Crystal, Symmetry, Case, Theory, Result
Au3HfTe4, P-43m, -, DFT (r2SCAN), net magnetization 0.00 μ_B/atom
ZrGe2O6, P-31m, -, "the study of doping limits (r²SCAN, against HSE06's band edges)", n-type Fermi-level limit below E_C 0.83 eV; p-type Fermi-level pinning energy above the valence-band maximum 1.48 eV; minimum of the electron and hole doping limits 0.83 eV
Mg3ZnTe4, P-43m, "neutral Mg vacancy, Mg-rich", r²SCAN+rVV10, formation enthalpy 4.18 eV
LaPt2B, P6222, (11-20) face, DFT (r2SCAN), work function Φ 3.20 eV
CuAsTe, C2/m, (100) face, the study of adsorption in HSE06 (starting from r²SCAN+rVV10's structures), H adsorption energy (HSE06) 0.56 eV; Cl adsorption energy (HSE06) 0.23 eV; HSE06 adsorption energy of H relative to that of Cl 0.33 eV
Ca2Pd4Ga3, Cmce, (131) surface, DFT (r2SCAN), specific surface energy 1.10 J m⁻²
Fe6BP, C2, -, DFT (r2SCAN), density 7.33 g cm⁻³; energy relative to the most stable decomposition products 21 meV/atom; crystal binding energy relative to isolated atoms 4.90 eV per atom; total density of states (TDOS) at E_F 0.53 per eV per atom
Ho2Pd2Pb, P4/mbm, (211) face, DFT (r2SCAN), work function Φ 3.63 eV
YAlGeO5, Pbam, -, "an estimate of Ce³⁺'s light (r²SCAN+U ΔSCF and a learned potential's force constants, scaled to measurement)", estimated Ce³⁺ 5d–4f photoluminescence (PL) energy 3.02 eV
InGaAsP, R3m, -, r²SCAN+rVV10, shallow-donor binding energy in the hydrogenic effective-mass approximation 4.6 meV; effective Bohr radius of a hydrogenic donor 112.4 Å; effective static dielectric constant seen by a point charge 14.0
Ag2Au8In, C2/m, "(51-1) face, slab: large", "BEEF-vdW, on RPBE's structures", adsorption energy ΔE_ads of COOH calculated with the BEEF-vdW functional 0.01 eV; adsorption energy ΔE_ads of HCOO calculated with the BEEF-vdW functional -0.57 eV; E_ads(COOH) − E_ads(HCOO) (BEEF-vdW) 0.58 eV
L21 Fe2TiSi, -, "temperature: 300, doping: 20", r²SCAN's bands with HSE06's correction to the gap (without spin-orbit coupling), calculated E_g of the input bands (negative values indicate overlap) 1.93 eV
ZnHfO3, R-3c, -, DFT (r2SCAN), volume per atom 11.8 A^3/atom
Zr6C2O, Pnnm, (120) face, DFT (r2SCAN), specific surface energy 1.90 J m⁻²
Y16Zn7CrS32, P-43m, -, r²SCANh, calculated E_gap 1.35 eV
CsNa5Hg3, Cmcm, -, DFT (r2SCAN), shear modulus μ 4 GPa; modulus of elasticity 11 GPa